Calculated properties

Within HSE06, SnBe$_{2}$GeAs$_{4}$ (#82) (biaxially strained by +2% in the (001) plane, cell otherwise fixed) is found to have a computed energy gap of 1.31 eV. copper(II) metasilicate (#51) (+0.5% (001) biaxial strain) was studied in RS-DDH (remark: not the ground state), where its computed energy gap equals 4.67 eV. When unstrained CuSiO3 (dehydrated dioptase, R-3) is measured, the band gap is 3.52 eV (powder, 300 K, UV-VIS reflectance). BiZn$_{3}$Ca$_{3}$P$_{2}$H$_{3}$ (#146) was studied in HSE06, where its computed energy gap equals 1.74 eV. ZrSSe (#156) (at 1.5 GPa) was studied in HSE06+D3(BJ), where its computed energy gap equals 1.16 eV. As measured, ZrSSe (P-3m1) has a band gap of 1.46 eV (single crystal, n-type, approximate). Within PBEsol, ZnCd$_{4}$S$_{3}$Se$_{2}$ (#160) is found to have a computed energy gap of 0.69 eV. Al$_{2}$Os$_{2}$LaB (#123) was studied in LDA, where its computed energy gap equals 0.00 eV. Within HSE06, Bi$_{2}$Cd$_{2}$Sr (#164) is found to have a computed energy gap of 0.00 eV. KSePS (#9) (at the lattice parameters of KSeAsS) was studied in PBE0, where its computed energy gap equals 3.10 eV. EuAg4Sb2 (#166) was studied in LDA+U+SOC, where its computed energy gap equals 0.00 eV. AgYSrSeTe$_{2}$ (#63) was studied in r²SCAN+D3(BJ)-ATM, where its computed energy gap equals 1.24 eV. Nb$_{2}$SrBa$_{3}$O$_{9}$ (#164) (+1.2% (0001) biaxial strain) was studied in M08-SO, where its computed energy gap equals 7.30 eV. bismuth selenide bromide (#186) was studied in HSE06+D3(BJ), where its computed energy gap equals 1.89 eV. Measurements on BiSeBr (Pnma) find an optical gap of 1.5 eV (light polarised E parallel to c). Ag2CdSiS4 (Pmn21) was studied in PBEsol+D3(BJ), where its computed energy gap equals 1.29 eV. Measurements on Ag2CdSiS4 (Pmn21) find a band gap of 2.56 eV (powder, diffuse reflectance). Within MS0, magnesium boronitride (#123) (+1.6% (001) biaxial strain) is found to have a computed energy gap of 0.53 eV. Within LDA (VWN), YSeI (#59) (biaxially strained by -3% in the (001) plane, cell otherwise fixed) is found to have a computed energy gap of 1.84 eV. TlKS (#156) was studied in PBEsol, where its computed energy gap equals 1.56 eV.